First-principles data

We ran PET-MAD-S 1.6 (machine-learned potential) on ZrTi₆Sn₄ in R3̄m (+2% (0001) biaxial strain) and found that its mean atomic volume is 19.9 Å³/atom.
We ran PET-MAD-S 1.6+D3(BJ) (machine-learned potential) on octachloronaphthalene in P2₁/c and found that its mean atomic volume is 18.3 Å³/atom. Measurements on C10Cl8 (P21/c) find a volume of 17.53 Å³/atom (100 K, diffraction).
When SrRu₂Ge₂ in I4/mmm is calculated with DFT (PBEsol), the bulk elastic modulus is 91 GPa.
When Au4Si in I-42m is calculated with RPA@r2SCAN, the E_f is 0.05 eV/atom.
We ran PET-MAD-S 1.6 (machine-learned potential) on VZnBi in I4/mmm and found that its C44 is 45.13 GPa, its ν_H is 0.273, its longitudinal wave speed c_L in a polycrystal is 3.971 km/s, its polycrystalline transverse sound velocity is 2.220 km/s and its Debye temperature from elastic constants is 274.7 K.
When HfPdSb in P6̄2m is calculated with PET-OMat-S (machine-learned potential), the Hill shear modulus is 36.31 GPa, the polycrystalline Young's modulus (Hill) is 99.57 GPa, the C11 is 163.2 GPa, the C12 is 102.8 GPa, the C13 is 115.8 GPa and the C33 is 165.2 GPa.
We ran v2-sregTM on WMo₂O₈ in C2/m and found that its DOS within ~0.4 eV of E_F is 0.274 states/eV per atom.
We ran HSE06 hybrid DFT on Hf₃PdNi₂ in P4/mmm and found that its E_f is -0.45 eV/atom.
When Sn2LaPt in Cmcm is calculated with HSE06 hybrid DFT, the calculated energy band gap is 0.00 eV.
We ran mBEEF on Pd₉HfPb₂ in P3̄m1 and found that its DOS within ~0.4 eV of E_F is 0.250 states/eV per atom.
We ran mBJ on Sn3HfO8 in C222 (on the lattice of Sn3GeO8) and found that its electron effective mass is 0.43 m_e.
We ran r2SCAN meta-GGA on orthorhombic lanthanum indate (-1.2% (001) biaxial strain) and found that its mean atomic volume is 13.9 Å³/atom. In the lab, unstrained LaInO3 (Pnma) shows a volume of 13.97 Å³/atom (295 K, diffraction).
When MnFe₈Pt₃ in P2/m is calculated with r2SCAN meta-GGA (remark: not the ground state; doubtful: it relaxed to a cell whose proportions differ from the given one's by over 8%), the E_f is -0.19 eV/atom.
When SrAgAs in P6̄m2 is calculated with DFT (PBEsol), the E_f is -0.76 eV/atom.
When Nb₂CrMn in Fm3̄m is calculated with HSE06 hybrid DFT, the mean atomic volume is 14.3 Å³/atom.
We ran PET-OMAD-S (machine-learned potential) on Sc3Rh2Pt in P4/mmm and found that its Hill shear modulus is 39.28 GPa, its polycrystalline Young's modulus (Hill) is 107.7 GPa, its C11 is 174.5 GPa, its C12 is 117.6 GPa, its C13 is 128.2 GPa and its C33 is 159.4 GPa.